Calculated properties

A-site-ordered perovskite Cr$_{4}$LaMn$_{3}$O$_{12}$
functional: r²SCAN
ω$_{max}$(Γ) without LO-TO splitting: 653 cm-1
IR intensity ratio I$_{max}$/ΣI: 69 %
band strength A of the most intense infrared absorption: 12381 km/mol per formula unit
volume-normalized sum of all IR mode intensities: 88.63 km/mol per Å³
frequency ω of the phonon with the highest infrared intensity: 531 cm-1

Ge$_{2}$LaRu [P2$_{1}$/m]
functional: r²SCAN
ω$_{max}$(Γ) without LO-TO splitting: 283 cm-1
lowest optic-mode frequency ω$_{opt}$,min: 69 cm-1
in-phase vibration frequency of La and its periodic replicas: 105.1 cm-1

CaNb$_{2}$O$_{4}$ [Pbcm]
functional: r²SCAN
ω$_{max}$(Γ) without LO-TO splitting: 708 cm-1
phonon frequency ω of the strongest Raman-active mode with 700 < ω < 1400 cm⁻¹: 708 cm-1
Raman scattering efficiency of the strongest peak in the 700–1400 cm⁻¹ range: 0.295 10⁻⁹ per cm and steradian
area of the most intense Raman band in the 700–1400 cm⁻¹ range as a percentage of the full-spectrum area: 0.00 %
Raman efficiency summed over all non-longitudinal modes between 700 and 1400 cm⁻¹: 0.3 10⁻⁹ per cm and steradian

O$_{4}$TmV [I4$_{1}$/amd]
functional: r²SCAN
ω$_{max}$(Γ) without LO-TO splitting: 927 cm-1
phonon frequency ω of the strongest Raman-active mode with 700 < ω < 1400 cm⁻¹: 927 cm-1
Raman scattering efficiency of the strongest peak in the 700–1400 cm⁻¹ range: 393.7 10⁻⁹ per cm and steradian
area of the most intense Raman band in the 700–1400 cm⁻¹ range as a percentage of the full-spectrum area: 35 %
Raman efficiency summed over all non-longitudinal modes between 700 and 1400 cm⁻¹: 599.4 10⁻⁹ per cm and steradian
lab value: highest zone-centre phonon 898 cm⁻¹ (77 K, Raman scattering)